Crystal, Symmetry, System, Functional, Remark, Result, experiment
(100) BiNaSSe surface, Pmn21, 8.4 Å thick layer, PBE, -, surface formation energy 0.23 J/m^2, -
Al2Ga3InN6, P3m1, "neutral N-site vacancy (V_{N}) (site 1 of 6), pure-element reservoirs, 36-atom supercell", SevenNet-0 (machine-learned potential), -, defect formation enthalpy ΔHf 3.85 eV, -
Ti2LaKO6, Cm, -, vdW-DF-C09, -, calculated width of the largest electronic gap close to EF 2.114 eV; calculated HOMO-LUMO energy gap ΔEHL 2.114 eV, -
Cu2AlBSe4, I-4, -, LDA, -, formation energy from the elements -0.37 eV atom⁻¹, -
PtSnS2Se2, P2/m, "nanosheet, 1-layer", r²SCAN+D3(BJ), -, cleavage energy Ecl 0.34 J/m^2, -
HfVO4, -, "(110) film, about 7 Å thick ({100} on the underlying tetragonal axes), with S for the outermost O", PBE, -, magnetic moment per atom 0.17 μB per atom, -
3R-MoS2, R3m, "nanosheet, N = 2 layers", r²SCAN+rVV10, -, reciprocal of the direction-averaged inverse hole effective mass 0.928 m0, -
(111) L12 Ir3V surface, -, 11.0 Å thick layer, rev-vdW-DF2, -, calculated bandgap energy 0.00 eV, -
Sn5MgO6, Pm, -, revTPSS, doubtful: it includes the strain energy of another functional's geometry, formation energy from the elements -1.55 eV atom⁻¹, -
MgCaSi, -, "(11-20)-oriented slab, roughly 9 angstroms thick, using the ordered phase's crystallographic axes, outermost magnesium atoms replaced by cadmium", PBEsol, -, average nearest-neighbor distance ⟨dNN⟩ 2.798 Å; separation of the outermost nuclei along the surface normal 7.630 Å; distance from a substituted site to the nearest host atom in the film 2.679 Å, -
AgBr, F-43m, -, PBEsol, -, bulk modulus B 37 GPa, "AgBr (phase not stated): bulk modulus 40.8 GPa (293 K, cubic, from single-crystal elastic constants)"
GeSe2, Fdd2, -, HSE06@PBE, -, calculated bandgap energy 2.30 eV, GeSe2 (amorphous): optical gap 2.25 eV
Ga2NP, P3m1, "(11-20) surface, 5.3 Å film", vdW-DF-C09, -, electron affinity 4.29 eV, -
(001) Mo2WSi6 surface, C222, 19.9 Å thick layer, SevenNet-0 (machine-learned potential), -, surface formation energy 0.94 J/m^2, -
Sb2Te3, Pnma, -, r²SCAN+D3(BJ), doubtful, reciprocal of the direction-averaged inverse hole effective mass 1.524 m0, "Sb2Te3 (R-3m): hole mass 0.34 m_e (lower valence band, pocket principal axis m2)"
Cu6Co6Zr2P7, Pm, -, LDA, doubtful: it includes the strain energy of another functional's geometry, formation energy from the elements -0.53 eV atom⁻¹, -
H2FeSO5, C2/c, "N substituting for O (4-fold site), 1 in 20", LDA, doubtful, calculated width of the largest electronic gap close to EF 0.202 eV, -
KO4Cl, Pnma, "(001) surface, 10.9 Å film", PBEsol, -, average nearest-neighbor distance ⟨dNN⟩ 1.686 Å; film thickness measured between the outermost atomic centers 10.17 Å; min. internuclear distance 1.446 Å, -
SiC3, Cc, -, GFN1-xTB (tight binding), -, alloy formation energy referenced to the Ia-3 phases of silicon and carbon 223.4 meV atom⁻¹, -
SnRuBa2O6, Fm-3m, -, PBE, -, V/N 14.1 Å³ per atom, -
ZrTi2Cr2N5, R3m, "Ni substituting for Cr (site 1 of 2), 1 in 8", PBEsol, doubtful, spin polarization near the Fermi level 8.32 %; net μ_spin per cell 18.09 μB, -
(100) ordered Sc0.6In0.4N surface, C2/m, 18.6 Å thick layer, PBEsol, -, electron affinity 3.56 eV, -
(11-20) layered CoLiO2 surface, -, 8.5 Å thick layer, CHGNet 0.3.0 (machine-learned potential), -, surface formation energy 0.78 J/m^2, -
(11-20) InScYN3 surface, P3m1, 5.0 Å thick layer, PBE, -, average nearest-neighbor distance ⟨dNN⟩ 2.146 Å; film thickness measured between the outermost atomic centers 3.443 Å; min. internuclear distance 2.030 Å, -
Al2YGe2, P-3m1, "Ge-site Si (Si_{Ge}), 1 of 12 replaced", PBEsol, -, density of electronic states g(E) within roughly 0.4 eV on either side of the Fermi level 0.310 states/eV per atom, -
IrTiBr6, C2, "nanosheet, 1-layer", LDA, -, cleavage energy Ecl 0.23 J/m^2, -
rutile-type PdF2, P42/mnm, "(001) surface, 5.2 Å film", PBEsol, -, WF 5.59 eV, -
In2SeS, P3m1, "sheet, 3 layers", PBE, doubtful, electron affinity 4.81 eV, -
3R-NbSe2, -, "nanosheet, N = 4 layers", optB86b-vdW, -, WF 5.77 eV, NbSe2 (P63/mmc): work function 5.9 eV
ordered AlP0.4As0.6, R3m, "Al-site Zn (Zn_{Al}) (site 3 of 5), 1 of 15 replaced", PBEsol+D3(BJ), doubtful: it includes the strain energy of another functional's geometry, substitution energy 1.27 eV, -
AlAgTe2, I-42d, "Al-site Ge (Ge_{Al}), 1 of 10 replaced", PBE0, doubtful, calculated width of the largest electronic gap close to EF 1.103 eV, "undoped AlAgTe2 (chalcopyrite, I-42d): band gap 2.27 eV (300 K)"
cubic Laves phase Zn2Zr, -, "Zr-site Ta (Ta_{Zr}), 1 of 8 replaced", PBEsol, -, unit-cell parameter a 7.253 Å; avg. dopant–NN distance (16 neighbors) 3.011 Å; change in cell volume per atom -1.354 %, -